crystal  space group  case  method  remark  magnetic moment [μB per atom]  measured
Ni3SO6  R3  +1.5% (0001) biaxial strain, out-of-plane dimension fixed  HSE06  not the ground state  0.6  -
NiMnSb  I-4m2  -  vdW-DF-cx  not the ground state  0.0  NiMnSb (C1_b half-Heusler, F-43m): saturation moment per atom 1.33 μB
TiVO4  I-4m2  biaxial ε_∥ = +3.6%, (001) plane  PBE  -  0.2  -
MnNiF4  Cmmm  on the lattice of FeNiF4  PBEsol  -  1.2  -
Fe2CoMn  P4/mmm  -  rVV10  -  1.8  -
Fe2PdPtNi4  Pmm2  -  PBEsol  -  1.2  -
MnFeCo3Pd3  Pmmm  +4.5% [100]/[001] shear strain  LDA  -  1.3  -
C14 HfFe2  P6_3/mmc  P = 15 GPa  r2SCAN  -  1.1  HfFe2 (MgCu2 type, Fd-3m) at ambient pressure: saturation moment per atom 0.973 μB
CrNiAs  P-62m  biaxial ε_∥ = -1.2%, (0001) plane  LAK  -  1.0  unstrained CrNiAs (P-62m): saturation moment per atom 0.3713 μB (powder, 4.2 K, SQUID magnetometry)
manganous sulfide (MnS)  P6_3/mmc  keeping the MnSe lattice  HSEsol  -  0.0  -
Mo4InS8  F-43m  -  PBE  -  0.0  -
Fe2CoNi  P2/m  biaxial ε_∥ = -2.4%, (100) plane  LDA  -  1.8  -